- cubic cesium lead chloride: PET-OMAD-S (machine-learned potential) cell volume per atom 35.4 Å3/atom [measured: volume 35.22 Å³/atom (diffraction)]
- rubidium auride [Pm-3m, cubic], (110) facet, 14.8 Å film: RPBE VBM depth below vacuum 3.43 eV
- Sr3CaPb12 [Im-3m]: PET-OMAD-S (machine-learned potential) Debye temperature ΘD from the average sound velocity 136.5 K
- B8P3N5 [Cm, monoclinic]: SevenNet-l3i5 (machine-learned potential) (remark: doubtful: it relaxed to a cell whose proportions differ from the given one's by over 8%) longitudinal wave velocity of the polycrystalline aggregate 11.02 km/s, transverse wave speed cT in a polycrystalline solid 6.385 km/s, Debye temperature ΘD from the average sound velocity 1052 K
- Nb6C2N [P312]: PET-MAD-S 1.6 (machine-learned potential) ΔEf -0.75 eV per atom
- AlB3N3P [Cm, monoclinic], (010) facet, 7.0 Å film: HSE06@PBE electron affinity χ 3.70 eV
- MoZrS4 [P-6m2, hexagonal], As dopant on a S site (next to 3 Zr), 6.25% As: PBE+D3(BJ) cell parameter a 3.315 Å, unit-cell parameter c 12.17 Å, avg. dopant–NN distance (3 neighbors) 2.771 Å, relative variation of the volume per atom -0.031 %
- CuAl [P-6m2, hexagonal], neutral vacant Cu site, 36-atom cell, Cu-rich: PET-MAD-S 1.6 (machine-learned potential) E_form 0.79 eV
- WC-type niobium nitride, (11-20) facet, 7.4 Å film: PBE surface energy per unit area 2.87 J/m^2
- VGe3 [Pm-3n, cubic], Hf dopant on a vanadium site, 12.5% Hf: PBE density of electronic states g(E) within roughly 0.4 eV on either side of the Fermi level 0.656 states/eV per atom, spin polarization around the Fermi energy -8.64 %, net spin magnetisation per cell 12.15 μ_B, highest spin moment of any atom 1.557 μ_B
- RhCo [P-6m2], (11-20) surface, 8.0 Å film: PBE total magnetic moment per atom 1.36 μB/atom
- SnGe2SeTe2 [P3m1], (11-20) surface, 6.3 Å film: PBEsol VBM depth below vacuum 4.92 eV